Simulation summary

Within GGA-PBEsol, monoclinic RbAgAlF₆ (rubidium silver aluminum fluoride) [#5] is found to have a lowest optical-branch frequency at the BZ center (negative for an imaginary mode) of 28.27 cm⁻¹.
trigonal intermetallic Cr₂Fe [#164] (2.5 GPa) was studied in GGA-PBEsol, where its total magnetic moment per atom equals 0.6 μ_B/atom.
Within AM05, HgZn3Te2S2 [Cm] is found to have a calculated band gap of 0.3 eV.
cubic intermetallic Lu₂AgSn [#225] (lattice parameters set to Y₂AgSn values) was studied in GGA-PBEsol, where its calculated band gap equals 0.0 eV.
Within PET-OMAD-S (machine-learned potential), tetragonal Ag₂BeSiTe₄ [#121] is found to have an elastic stiffness c44 of 22.09 GPa, a ν (Hill average) of 0.349, a longitudinal wave speed c_L in a polycrystal of 3.573 km s⁻¹, a transverse sound velocity v_t of the polycrystalline aggregate of 1.718 km s⁻¹ and a Θ_D (elastic) of 190.5 K.
trigonal V₂Ti₄CN₅ [#156] was studied in r²SCAN, where its DOS near E_F (about ±0.4 eV) equals 0.425 states/eV per atom.
Ti3Si [Pm-3m] was studied in r²SCAN, where its heat of formation equals -0.5 eV per atom.
Within optB88-vdW, BaAgZnIn [R3m] is found to have a heat of formation of -0.3 eV per atom.
orthorhombic Pd₂B (palladium boride) [#58] was studied in r2SCAN+SOC, where its average volume per atom equals 13 A^3/atom. In experiments on it, the volume is 12.47 Å³/atom (diffraction).
rhombohedral CrAlCl₆ (chromium aluminum chloride) [#148] was studied in HSE12s, where its calculated band gap equals 3.4 eV.
Within MS0, tetragonal intermetallic PtPd₃ [#139] is found to have an average volume per atom of 15 A^3/atom.
Pd9InSb2 [P-3m1] (on the lattice of Ni9InSb2) was studied in r²SCAN, where its average nearest-neighbor distance ⟨d_NN⟩ equals 2.601 Å and its average distance from the Pd site to its 12 nearest neighbors equals 2.607 Å.
LaRu2Si2B [P4/mmm] was studied in BEEF-vdW, where its DOS near E_F (about ±0.2 eV) equals 0.460 states/eV per atom.
tetragonal AlBAs₂ [#115] (biaxial ε_∥ = +1%, (001) plane) was studied in HSE, where its calculated lowest direct bandgap equals 1.459 eV.
Within GGA-PBEsol, orthorhombic B₅N₃As₂ [#44] (remark: without LO-TO splitting) is found to have a highest optical phonon frequency at Γ of 1040 cm⁻¹.
tetragonal ordered Ta₂.₅Nb₀.₅C₂ [#83] (6 GPa) was studied in PBEsol+DMFT, where its calculated band gap equals 0.0 eV.